Computed values

According to DFT (PBE), AlCu2InO4 (space group P-3m1) (-0.8% biaxial strain in the (0001) plane) (remark: doubtful) has a hole effective mass (harmonic mean over directions) of 3.336 m_e.
At the DFT (PBE) level, InN2Y (space group Cmmm) shows a hole effective mass (harmonic mean over directions) of 0.497 m_e.
At the DFT (PBE) level, Sr2HfTiO6 (space group I4/m) (-1% uniaxial strain along [110]) (remark: doubtful) shows a hole effective mass (harmonic mean over directions) of 1.929 m_e.
According to DFT (PBEsol), C4SiSn3 (space group P-43m) (+1.6% biaxial strain in the (001) plane) has a hole effective mass (harmonic mean over directions) of 0.497 m_e.
At the DFT (r2SCAN) level, PbCP2H5I3 (space group Amm2) shows a hole effective mass (harmonic mean over directions) of 0.745 m_e.
According to DFT (r2SCAN), O2Ti (space group P3221) (-1.6% uniaxial strain along [1-100]) (remark: doubtful) has a hole effective mass (harmonic mean over directions) of 1.732 m_e. Experimentally, unstrained O2Ti (anatase, I41/amd) has a hole mass of 0.8 m_e (298 K).
At the RPBE level, NbO8TaY2 (space group P2) shows a hole effective mass (harmonic mean over directions) of 1.880 m_e.
According to DFT (PBEsol), Al2Ga2InP5 (space group R3m) has a hole effective mass (harmonic mean over directions) of 0.302 m_e.
According to DFT (PBEsol), O6Pb2TiZr (space group I4/m) has a hole effective mass (harmonic mean over directions) of 0.658 m_e.
According to PBE+D3, SiO2 (space group C2/c) (-2.25% biaxial strain in the (001) plane) (remark: doubtful) has a hole effective mass (harmonic mean over directions) of 5.069 m_e.
At the DFT (PBEsol) level, θ-Al2O3 (-1% uniaxial strain along [001]) shows a hole effective mass (harmonic mean over directions) of 4.181 m_e, an E(ε) − E(0) of 0.909 meV atom⁻¹ and a tension-positive uniaxial stress of -2.890 GPa.
At the DFT (PBEsol) level, CaO6PbTiZr (space group Aem2) (remark: doubtful) shows a hole effective mass (harmonic mean over directions) of 2.925 m_e.
At the TPSS level, BiCuF4 (space group R-3m) (remark: doubtful) shows a hole effective mass (harmonic mean over directions) of 6.734 m_e.
At the DFT (PBEsol) level, AlGa2InO6 (space group Cm) (+1.6% biaxial strain in the (001) plane, other dimensions held) (remark: doubtful) shows a hole effective mass (harmonic mean over directions) of 1.820 m_e.
At the DFT-LDA level, S3SbTl3 (space group R3m) (remark: doubtful) shows a hole effective mass (harmonic mean over directions) of 0.479 m_e. In experiments on S3SbTl3 (R3m), the hole mass is 0.196 m_e (light holes, 10 K, from exciton line shapes in wavelength-modulated reflection).
According to PBE+D3(BJ), S2Se3TeZn6 (space group Cm) (-1.2% uniaxial strain along [010]) (remark: doubtful) has a hole effective mass (harmonic mean over directions) of 0.493 m_e.
According to DFT-LDA, SnGe2N4 (space group R3m) (remark: doubtful) has a hole effective mass (harmonic mean over directions) of 0.867 m_e.
According to DFT (r2SCAN), Cl4Zr (space group P2/c) (-4.5% uniaxial strain along [010]) (remark: doubtful) has a hole effective mass (harmonic mean over directions) of 1.697 m_e.
According to DFT (PBEsol), HgS2Se2Zn3 (space group Amm2) has a hole effective mass (harmonic mean over directions) of 0.184 m_e.
At the DFT (PBE) level, Ba2O6TiZr (space group P4/mmm) (-2.25% biaxial strain in the (001) plane) (remark: doubtful) shows a hole effective mass (harmonic mean over directions) of 1.218 m_e.
At the DFT-LDA level, CrO6RbV (space group Imma) shows a hole effective mass (harmonic mean over directions) of 0.868 m_e.
At the DFT (PBEsol) level, BaSrHf2O6 (space group Fm-3m) (remark: doubtful) shows a hole effective mass (harmonic mean over directions) of 1.181 m_e.
At the AM05 level, GaAlN2 (space group P3m1) (+2% uniaxial strain along [1-100], other dimensions held) shows a hole effective mass (harmonic mean over directions) of 0.590 m_e.
According to DFT (PBE), Be2YN2Cl (space group P-6m2) (+1.6% biaxial strain in the (0001) plane, other dimensions held) (remark: doubtful) has a hole effective mass (harmonic mean over directions) of 1.434 m_e.
According to GLLB-SC, CsCl-type RbI (space group Pm-3m) has a hole effective mass (harmonic mean over directions) of 1.018 m_e.
According to DFT (PBEsol), Hf3N8Si3 (space group Pm) (remark: doubtful) has a hole effective mass (harmonic mean over directions) of 1.549 m_e.
At the DFT (PBE) level, Mg2PbSn2S5 (space group I4/mmm) (+2% biaxial strain in the (001) plane, other dimensions held) (remark: doubtful: the gap is so narrow that the bands may be inverted) shows a hole effective mass (harmonic mean over directions) of 0.131 m_e.
According to DFT (PBEsol), BiO6Pb2Ta (space group Amm2) has a hole effective mass (harmonic mean over directions) of 0.593 m_e.
At the DFT (PBEsol) level, Br3Cl3Cs2Ge2 (space group Cm) (at 0.5 GPa) shows a hole effective mass (harmonic mean over directions) of 0.063 m_e.
According to AM05, Cs2O12SrV4 (space group P4/mmm) (-1.5% uniaxial strain along [001]) has a hole effective mass (harmonic mean over directions) of 2.502 m_e.
According to DFT (PBEsol), HfO6Pb2Sn (space group I4mm) has a hole effective mass (harmonic mean over directions) of 0.659 m_e.
According to PBEsol+D3(BJ), Ga2SeTe (space group P-3m1) (remark: doubtful: the gap is so narrow that the bands may be inverted) has a hole effective mass (harmonic mean over directions) of 0.089 m_e.